First-principles data

Task: estimate the DFT-LDA result for delta-AuSn.
Answer: shear modulus μ 26 GPa and Young's modulus 71 GPa
In experiments on AuSn (P63/mmc), the Young's modulus is 87 GPa (δ, bulk specimen, nanoindentation).

Q: What does r²SCAN+rVV10 give for RuSb (space group Pnma)?
A: The volume is 18 Å³ per atom.
In experiments on RuSb (Pnma), the volume is 18.15 Å³/atom (diffraction).

Task: estimate the HSE result for Sn5Se7 (space group No. 11).
Answer: calculated E_g 0.7 eV

Q: What does r²SCAN give for GeO2 (space group I-42d)?
A: The shear modulus μ is 19 GPa and the Young's modulus is 47 GPa.
In experiments on GeO2 (amorphous, vitreous), the Young's modulus is 45 GPa (77 K). In experiments on GeO2 (rutile, P42/mnm), the shear modulus is 150.9 GPa (293 K, Hill average of single-crystal elastic constants, ultrasonic pulse).

Task: estimate the r²SCAN+rVV10 result for AgBiP2S6 (space group No. 2).
Answer: formation energy -0.4 eV/atom

Task: estimate the r²SCANh result for Na2Ti3O7 (space group No. 11).
Answer: high-frequency dielectric constant ε_∞ 3.92, frequency of the lowest-lying optic mode at the zone centre 69 cm⁻¹ and highest zone-centre vibrational frequency including the LO shift 977 cm⁻¹

Q: What does r²SCAN, for the best-conducting or the mean polarisation give for Sb3SiSe6 (space group No. 146) (remark: above a zero of ε1 at 0.44 eV that is too damped to count)?
A: The lowest plasmon energy (best-conducting or mean polarization) is 17.61 eV.

Q: What does isotropic Eliashberg theory in r²SCAN give for NiP3 (space group No. 204)?
A: The superconducting critical temperature T_c from the isotropic Eliashberg equations is 4.8 K.

Task: estimate the r²SCAN+rVV10 result for the (0001) surface of TlInS2-III (space group P63/mmc) (remark: may be polar).
Answer: specific surface energy 0.8 J/m^2

Q: What does r²SCAN give for LiCaSb (space group No. 62)?
A: The shear modulus μ is 29 GPa and the Young's modulus is 70 GPa.

Task: estimate the r²SCAN result for Ca2Ru3CuGe4 (space group No. 115) (remark: the magnetic order is undecided).
Answer: total magnetic moment per atom 0.0 μB/atom

Q: What does r²SCAN give for PrZnSbO (space group No. 129) (remark: 4f levels left out)?
A: The calculated direct gap E_g^dir is 0.38 eV.

Task: estimate the HSE result for SrHBr (space group P4/nmm).
Answer: calculated E_g 4.8 eV

Q: What does PBE0 give for YAgF4 (space group No. 123)?
A: The formation energy is -3.3 eV/atom.

Task: estimate the r²SCAN+rVV10 result for RbSnH (space group No. 11) (remark: with a line 79% as strong at 142 cm⁻¹).
Answer: position of the strongest Raman peak between 120 and 400 cm⁻¹ 149 cm⁻¹

Q: What does r²SCAN give for Sc2NiSi (space group P21/m)?
A: The calculated density is 4.20 g/cm3, the energy relative to the most stable decomposition products is 33 meV atom⁻¹, the cohesion energy is 5.04 eV/atom and the N(E_F) is 0.19 per eV per atom.